Calculated properties

Calculations on AgAlO2 (#194) (under uniaxial strain of +2% in the [0001] direction) with DFT (r2SCAN) yield a volume of 11.2 A^3/atom. Measurements on unstrained AgAlO2 (P63/mmc) find a volume of 11.09 Å³/atom (diffraction).
With DFT (LDA), we obtain for Mo2NiPt (#47) a softest optical mode frequency at q = 0 (negative if unstable) of 124.4 cm⁻¹.